DFT results

Compound; Symmetry; System; Method; Remark; E_vac − E_VBM [eV]; measured
scandium oxide Sc2O3; No. 164; (0001) slab, d_slab = 11.1 Å; DFT (PBEsol); -; 7.0; -
magnesium carbide MgC2; No. 139; (001) slab, d_slab = 5.6 Å; DFT (PBE); -; 6.8; -
1T-HfS2; P-3m1; sheet, 2 layers; hybrid DFT (HSE06); -; 7.0; -
indium tungsten oxide In2WO6; No. 136; (001) slab, d_slab = 4.8 Å; WC; -; 5.0; -
β-Ga2Se3; No. 9; (010) slab, d_slab = 18.0 Å; r2SCAN+D3(BJ); -; 5.7; -
tin oxide SnO2; No. 154; (0001) slab, d_slab = 8.4 Å; r2SCAN+rVV10; -; 7.5; SnO2 (rutile, P42/mnm): ionisation energy = 8.5 eV
Bi3SSbSeTe4; -; nanosheet; hybrid DFT (HSE06); doubtful; 5.6; -
TiO2-II; Pbcn; (100) surface, 9.1 Å film; DFT (PBE); -; 7.7; TiO2 (anatase, I41/amd): ionisation energy = 7.3 eV (valence band maximum relative to vacuum)